r2SCAN gives Mg3V2O8 [Cmce, no. 64] an a-axis lattice thermal conductivity at 300 K (r2SCAN, phonon BTE) of 9.27 W m-1 K-1, a lattice thermal cond. κ_latt ∥ b (T = 300 K, r2SCAN, Boltzmann eq.) of 8.65 W m-1 K-1, a lattice thermal conductivity along the c axis at 300 K (BTE, r2SCAN) of 10.59 W m-1 K-1, a mean free path above which phonons carry half of the heat at 300 K (Boltzmann transport, r²SCAN) of 50.9 nm, a r2SCAN-BTE orientationally averaged lattice thermal conductivity at 300 K in the isotopically pure limit of 9.55 W m-1 K-1 and a 4ph scattering rate Γ_4ph normalised by the total rate for heat-carrying modes at 300 K (BTE with r2SCAN force constants) of 3.4 %.

r2SCAN gives Zn2GeSiN4 [P21, no. 4] an a-axis lattice thermal conductivity at 300 K (r2SCAN, phonon BTE) of 44.00 W m-1 K-1, a lattice thermal cond. κ_latt ∥ b (T = 300 K, r2SCAN, Boltzmann eq.) of 53.29 W m-1 K-1, a lattice thermal conductivity along the c axis at 300 K (BTE, r2SCAN) of 46.17 W m-1 K-1, a mean free path above which phonons carry half of the heat at 300 K (Boltzmann transport, r²SCAN) of 533.8 nm, a r2SCAN-BTE orientationally averaged lattice thermal conductivity at 300 K in the isotopically pure limit of 50.43 W m-1 K-1 and a 4ph scattering rate Γ_4ph normalised by the total rate for heat-carrying modes at 300 K (BTE with r2SCAN force constants) of 3.3 %.

r2SCAN gives GaAl2N3 [Cm, no. 8] an a-axis lattice thermal conductivity at 300 K (r2SCAN, phonon BTE) of 110.29 W m-1 K-1, a lattice thermal cond. κ_latt ∥ b (T = 300 K, r2SCAN, Boltzmann eq.) of 156.03 W m-1 K-1, a lattice thermal conductivity along the c axis at 300 K (BTE, r2SCAN) of 116.50 W m-1 K-1, a mean free path above which phonons carry half of the heat at 300 K (Boltzmann transport, r²SCAN) of 624.0 nm, a r2SCAN-BTE orientationally averaged lattice thermal conductivity at 300 K in the isotopically pure limit of 134.62 W m-1 K-1 and a 4ph scattering rate Γ_4ph normalised by the total rate for heat-carrying modes at 300 K (BTE with r2SCAN force constants) of 1.9 %.

r2SCAN gives orthorhombic ZnSiN2 [Pna21] an a-axis lattice thermal conductivity at 300 K (r2SCAN, phonon BTE) of 50.96 W m-1 K-1, a lattice thermal cond. κ_latt ∥ b (T = 300 K, r2SCAN, Boltzmann eq.) of 52.54 W m-1 K-1, a lattice thermal conductivity along the c axis at 300 K (BTE, r2SCAN) of 60.29 W m-1 K-1, a mean free path above which phonons carry half of the heat at 300 K (Boltzmann transport, r²SCAN) of 702.9 nm, a r2SCAN-BTE orientationally averaged lattice thermal conductivity at 300 K in the isotopically pure limit of 56.44 W m-1 K-1 and a 4ph scattering rate Γ_4ph normalised by the total rate for heat-carrying modes at 300 K (BTE with r2SCAN force constants) of 3.3 %.

r2SCAN predicts that SrZnOS [P63mc, no. 186] has an a-axis lattice thermal conductivity at 300 K (r2SCAN, phonon BTE) of 6.15 W m-1 K-1, a lattice thermal cond. κ_latt ∥ b (T = 300 K, r2SCAN, Boltzmann eq.) of 6.15 W m-1 K-1, a lattice thermal conductivity along the c axis at 300 K (BTE, r2SCAN) of 5.15 W m-1 K-1, a mean free path above which phonons carry half of the heat at 300 K (Boltzmann transport, r²SCAN) of 29.9 nm, a r2SCAN-BTE orientationally averaged lattice thermal conductivity at 300 K in the isotopically pure limit of 5.92 W m-1 K-1 and a 4ph scattering rate Γ_4ph normalised by the total rate for heat-carrying modes at 300 K (BTE with r2SCAN force constants) of 10.1 %.

r2SCAN predicts that ThOSe [P4/nmm, no. 129] has an a-axis lattice thermal conductivity at 300 K (r2SCAN, phonon BTE) of 8.67 W m-1 K-1, a lattice thermal cond. κ_latt ∥ b (T = 300 K, r2SCAN, Boltzmann eq.) of 8.67 W m-1 K-1, a lattice thermal conductivity along the c axis at 300 K (BTE, r2SCAN) of 4.15 W m-1 K-1, a mean free path above which phonons carry half of the heat at 300 K (Boltzmann transport, r²SCAN) of 19.0 nm, a r2SCAN-BTE orientationally averaged lattice thermal conductivity at 300 K in the isotopically pure limit of 7.35 W m-1 K-1 and a 4ph scattering rate Γ_4ph normalised by the total rate for heat-carrying modes at 300 K (BTE with r2SCAN force constants) of 5.2 %.

r2SCAN gives MgBe2Se3 [Cc, no. 9] an a-axis lattice thermal conductivity at 300 K (r2SCAN, phonon BTE) of 20.01 W m-1 K-1, a lattice thermal cond. κ_latt ∥ b (T = 300 K, r2SCAN, Boltzmann eq.) of 18.88 W m-1 K-1, a lattice thermal conductivity along the c axis at 300 K (BTE, r2SCAN) of 19.30 W m-1 K-1, a mean free path above which phonons carry half of the heat at 300 K (Boltzmann transport, r²SCAN) of 151.7 nm, a r2SCAN-BTE orientationally averaged lattice thermal conductivity at 300 K in the isotopically pure limit of 21.48 W m-1 K-1 and a 4ph scattering rate Γ_4ph normalised by the total rate for heat-carrying modes at 300 K (BTE with r2SCAN force constants) of 6.6 %.

r2SCAN+rVV10 predicts that Zn2Si2SbAs3 [C2, no. 5] has an a-axis lattice thermal conductivity at 300 K (r2SCAN, phonon BTE) of 16.75 W m-1 K-1, a lattice thermal cond. κ_latt ∥ b (T = 300 K, r2SCAN, Boltzmann eq.) of 16.42 W m-1 K-1, a lattice thermal conductivity along the c axis at 300 K (BTE, r2SCAN) of 18.12 W m-1 K-1, a mean free path above which phonons carry half of the heat at 300 K (Boltzmann transport, r²SCAN) of 227.6 nm, a r2SCAN-BTE orientationally averaged lattice thermal conductivity at 300 K in the isotopically pure limit of 17.69 W m-1 K-1 and a 4ph scattering rate Γ_4ph normalised by the total rate for heat-carrying modes at 300 K (BTE with r2SCAN force constants) of 10.5 %.

r2SCAN predicts that Lu2UO6 [Immm, no. 71] has an a-axis lattice thermal conductivity at 300 K (r2SCAN, phonon BTE) of 8.13 W m-1 K-1, a lattice thermal cond. κ_latt ∥ b (T = 300 K, r2SCAN, Boltzmann eq.) of 8.48 W m-1 K-1, a lattice thermal conductivity along the c axis at 300 K (BTE, r2SCAN) of 8.16 W m-1 K-1, a mean free path above which phonons carry half of the heat at 300 K (Boltzmann transport, r²SCAN) of 22.9 nm, a r2SCAN-BTE orientationally averaged lattice thermal conductivity at 300 K in the isotopically pure limit of 8.26 W m-1 K-1 and a 4ph scattering rate Γ_4ph normalised by the total rate for heat-carrying modes at 300 K (BTE with r2SCAN force constants) of 5.0 %.

r2SCAN+rVV10 predicts that beta-GaS [P63/mmc] has an a-axis lattice thermal conductivity at 300 K (r2SCAN, phonon BTE) of 40.82 W m-1 K-1, a lattice thermal cond. κ_latt ∥ b (T = 300 K, r2SCAN, Boltzmann eq.) of 40.82 W m-1 K-1, a lattice thermal conductivity along the c axis at 300 K (BTE, r2SCAN) of 3.07 W m-1 K-1, a mean free path above which phonons carry half of the heat at 300 K (Boltzmann transport, r²SCAN) of 144.9 nm, a r2SCAN-BTE orientationally averaged lattice thermal conductivity at 300 K in the isotopically pure limit of 30.29 W m-1 K-1 and a 4ph scattering rate Γ_4ph normalised by the total rate for heat-carrying modes at 300 K (BTE with r2SCAN force constants) of 10.7 %. In the lab, it shows a thermal conductivity of 10 W/(m K) (single crystal, in the basal plane, 295 K, steady-state heat flow).

r2SCAN gives Ba2ZnSe3 [Pnma, no. 62] an a-axis lattice thermal conductivity at 300 K (r2SCAN, phonon BTE) of 0.93 W m-1 K-1, a lattice thermal cond. κ_latt ∥ b (T = 300 K, r2SCAN, Boltzmann eq.) of 1.78 W m-1 K-1, a lattice thermal conductivity along the c axis at 300 K (BTE, r2SCAN) of 0.99 W m-1 K-1, a mean free path above which phonons carry half of the heat at 300 K (Boltzmann transport, r²SCAN) of 17.6 nm, a r2SCAN-BTE orientationally averaged lattice thermal conductivity at 300 K in the isotopically pure limit of 1.24 W m-1 K-1 and a 4ph scattering rate Γ_4ph normalised by the total rate for heat-carrying modes at 300 K (BTE with r2SCAN force constants) of 7.0 %.

r2SCAN+rVV10 gives Ba2Sr2As2O [I4/mmm] an a-axis lattice thermal conductivity at 300 K (r2SCAN, phonon BTE) of 1.96 W m-1 K-1, a lattice thermal cond. κ_latt ∥ b (T = 300 K, r2SCAN, Boltzmann eq.) of 1.96 W m-1 K-1, a lattice thermal conductivity along the c axis at 300 K (BTE, r2SCAN) of 1.39 W m-1 K-1, a mean free path above which phonons carry half of the heat at 300 K (Boltzmann transport, r²SCAN) of 28.5 nm, a r2SCAN-BTE orientationally averaged lattice thermal conductivity at 300 K in the isotopically pure limit of 1.77 W m-1 K-1 and a 4ph scattering rate Γ_4ph normalised by the total rate for heat-carrying modes at 300 K (BTE with r2SCAN force constants) of 14.1 %.